Calculated properties

SnMoS4, sheet
functional: GGA-PBEsol
near-Fermi-level density of states (DOS, window half-width ≈ 0.2 eV): 0.381 states/eV per atom

Ba2ZrTiSe6 (P-3m1, no. 164), at 1.5 GPa
functional: GGA-PBEsol
volumetric strain: -3.106 %

CoMnNi (P3m1, no. 156)
functional: SevenNet-0 (machine-learned potential)
remark: without LO-TO splitting
highest Γ-point phonon frequency: 256 cm⁻¹

ilmenite-type zinc tin trioxide
functional: GGA-PBEsol
remark: without LO-TO splitting
highest Γ-point phonon frequency: 606 cm⁻¹

NbCo2 (Fd-3m, no. 227), -0.5% biaxial strain in the (111) plane
functional: revPBE
near-Fermi-level density of states (DOS, window half-width ≈ 0.2 eV): 1.545 states/eV per atom

ferrite (elemental iron)
functional: revPBE
near-Fermi-level density of states (DOS, window half-width ≈ 0.2 eV): 0.978 states/eV per atom
average Fermi velocity: 3.839 10⁵ m/s
spin polarisation near the Fermi level: 44.35 %
largest atomic spin magnetic moment: 2.276 μB
measured: ordered moment 2.175 μB (α, for Fe, 300 K, spin moment)

Ba2ZrTiO6 (Fm-3m, no. 225), +1.5% biaxial strain in the (001) plane, other dimensions held
functional: B3LYP
calculated bandgap: 4.11 eV
measured: unstrained Ba2ZrTiO6 (alloy, Pm-3m): band gap 3.3 eV (diffuse reflectance)

natisite-type lithium titanosilicate, -0.75% biaxial strain in the (001) plane
functional: HSEsol
calculated bandgap: 5.19 eV